Calculated properties

In2GaAs2Sb in C2/m
functional: r²SCAN
atomic volume: 23 Å3/atom

LiCdInTe₂Se in P1, No. 1
functional: r²SCAN
atomic volume: 31 Å3/atom

Ca₂SnS₄ in Pbam, No. 55
functional: PBEsol
atomic volume: 22 Å3/atom

BiBr₃ in R3̄, No. 148
functional: PET-OMAD-S+D3(BJ) (machine-learned potential)
atomic volume: 32 Å3/atom
expt.: BiBr3 (C2/m): volume = 36.37 Å³/atom (diffraction)

La₂PbI₂ in R3̄m, No. 166
functional: LDA
atomic volume: 38 Å3/atom

Pt₄Zn₂CdAl in Amm2, No. 38
functional: r²SCAN
atomic volume: 15 Å3/atom

SrMg2Zn2O5 in C2/m
functional: rigid-ion Morse (force field)
atomic volume: 11 Å3/atom

VZn₃Pt₅ in Imm2, No. 44
functional: HSE06
remark: doubtful: the cells may be in different spin or electronic states, so their differences needn't come from the stated change
atomic volume: 15 Å3/atom

BaIr₈P₄ in I4/m, No. 87
functional: PBEsol
atomic volume: 16 Å3/atom

ordered Zr₀.₅Ti₀.₅I₂.₅Br₀.₅ in Cm, No. 8
functional: r2SCAN+D3(BJ)
atomic volume: 36 Å3/atom

Co₄PdNi in Amm2, No. 38
functional: PBEsol
atomic volume: 11 Å3/atom

ZrTiZnGa in F222, No. 22
functional: PBEsol
atomic volume: 16 Å3/atom